Calculated properties

* trigonal S4 Se2 Sn3 (P3m1), +2.4% isotropic strain within the (0001) plane: PBE+D3(BJ) calculated band gap 0.67 eV
* rhombohedral C1 N1 Zr3 (R3c), +2% isotropic strain within the (10$\bar{1}$0) plane: r2SCAN calculated band gap 0.00 eV
* stannite CZTSe, -3% uniaxial deformation along [001]: HSEsol calculated band gap 0.44 eV; vs measured: unstrained Cu2ZnSnSe4 (tetragonal (kesterite or stannite), I-4): band gap 0.95 eV (300 K, spectroscopic ellipsometry)
* trigonal LaYO$_3$ (lanthanum yttrium oxide) (P3m1): r2SCAN+rVV10 calculated band gap 4.47 eV